CoAgAlSb (Pmn21, no. 31) was studied in PW91, where its density of states within about 0.2 eV of the Fermi level equals 0.552 states/eV per atom.
Within PBE+D3(BJ), antimony telluride (Pnma, no. 62) (remark: doubtful) is found to have a calculated band gap of 0.34 eV. Experiment gives Sb2Te3 (phase not stated) a band gap of 0.3 eV (thermal gap, slowly crystallized samples; zero gap also reported).
A two-dimensional structure of chromium oxybromide was studied in DFT-PBEsol, where its hole mass (harmonic mean over directions) equals 0.535 m_e and its largest spin moment on one atom equals 2.394 μB.
Within DFT-PBE, ordered Ge0.7Si0.3 (R3m, no. 160) (P = 2 GPa) is found to have a hole mass (harmonic mean over directions) of 0.091 m_e.
Within DFT-PBEsol, half-Heusler TbNiSb is found to have a net magnetic moment of 2.00 μB/atom.
VMn3O8 (R-3m, no. 166) (uniaxial ε_[11-20] = +2.25%, ε⊥ = 0) was studied in DFT (LDA) (remark: doubtful: the average over energy may be far from the value at the Fermi level itself, and can even change the other way), where its spin polarisation near the Fermi level equals 13.19 %.
Within DFT-PBE, Ta5Al2C3 (R-3m, no. 166) (+2% (0001) biaxial strain) is found to have a volume of 14.2 Å³/atom.
LaGdH6 (R-3m) was studied in DFT-PBE, where its largest spin moment on one atom equals 6.726 μB.
ordered Ga0.5Al0.5Sb (C2/m, no. 12) (-1% (001) biaxial strain) was studied in SCAN (remark: doubtful: the k-mesh, or the interpolation on it, may be too coarse), where its density of states within about 0.2 eV of the Fermi level equals 0.335 states/eV per atom and its mean Fermi velocity equals 10.08 10⁵ m/s.
A two-dimensional structure of ordered GaTe0.5Se0.5 (uniaxial strain εxx = +2%, x ∥ shortest lattice vector) was studied in DFT-PBE, where its lowest optical phonon at the zone centre (negative if imaginary) equals 48.67 cm⁻¹.
ordered Sc0.5In0.5N (P4/mmm, no. 123) was studied in DFT-PBEsol, where its density equals 6.529 g/cm³, its mean distance to the nearest neighbour equals 2.277 Å, its lattice constant a equals 3.220 Å, its lattice constant c equals 4.607 Å and its mean distance from the In site to its 6 nearest neighbours equals 2.286 Å.
2H-SiC (P63mc) (-0.75% biaxial strain in the (10-10) plane) was studied in Vashishta (force field), where its volume equals 10.1 Å³/atom. In the lab, unstrained SiC (P63mc) shows a volume of 10.34 Å³/atom (diffraction).